PET-OMat-S (machine-learned potential) gives a neutral vacant Se site in a sheet of Sc2SeTe2 (35-atom supercell, elemental reference states) a defect formation enthalpy ΔH_f of 3.38 eV.
GGA-PBE predicts that a 2D form of MoWS4 (Pmmn) (1 ML) has an E_vac − E_CBM of 3.89 eV.
r²SCAN predicts that a Pd substitutional on Li in ferroelectric TaLiO3 (1 out of 8) has a total magnetization of the cell of 1 μ_B and a maximum local spin moment of 0.783 μ_B.
LDA predicts that an As substitutional on Si in Co3Ti3GeSi2 (P-62m) (As doping level: 25%) has an electronic density of states near the Fermi level (within about 0.4 eV) of 0.748 states/eV per atom.
LDA gives β1-ZnNi a cell volume per atom of 11.0 Å³ per atom. Measurements on it find a volume of 12.19 Å³/atom (diffraction).
GGA-PBE predicts that a Sn substitutional on As in Al6AsP2Sb3 (Cm) (1 out of 4) has an a-axis length of 7.245 angstrom, a lattice constant b of 12.46 angstrom, a lattice constant c of 7.313 angstrom, an average nearest-neighbor distance at the 4-coordinate dopant site of 2.641 angstrom and a relative variation of the volume per atom of 0.834 %.
GGA-PBEsol predicts that a neutral vacant O site (next to 1 Ti) in SnTiBa2O6 (Amm2) (30-atom supercell, elemental reference states) has a defect formation enthalpy ΔH_f of 5.49 eV.
GGA-PBE gives the (100) surface of Pd2TeSe3 (P21) (18.2 Å film) an E_vac − E_CBM of 4.26 eV.
GGA-PBEsol predicts that FeNi3B2 (Fmm2) (remark: not the ground state) has a cell volume per atom of 8.5 Å³ per atom.
GGA-PBE predicts that a neutral P vacancy (site 2 of 2) in In2Al2P3As (Pmm2) (32-atom cell) (remark: doubtful) has a calculated largest spacing between adjacent energy levels near the Fermi level of 1.004 eV.
r2SCAN+D4 gives Al3AgNa2O6 (C2/m) a cell volume per atom of 9.8 Å³ per atom.
r2SCAN+rVV10 gives the CoPtO2 (11-20) surface (R-3m) (7.0 Å thick) (remark: doubtful: it includes the strain energy of another functional's geometry) a surface energy per unit area of 2.28 J/m2.
GGA-PBEsol gives GeTiO3 (R-3) a cell volume per atom of 14.0 Å³ per atom.
WC predicts that GeSb2Te4 (R-3m) (remark: doubtful) has an electronic density of states near the Fermi level (within about 0.2 eV) of 0.312 states/eV per atom.
r2SCAN+D3(BJ) gives hexagonal delafossite CuScO2 a cell volume per atom of 12.6 Å³ per atom. In experiments on it, the volume is 12.74 Å³/atom (290 K, diffraction).
HSEsol gives the (110) surface of chalcopyrite CuInSe2 (I-42d) (8.2 Å film) an ionization potential (IP) of 5.76 eV. Measurements on CuInSe2 (I-42d) find an ionisation energy of 5.65 eV (single crystal, (011) face, photoelectron spectroscopy).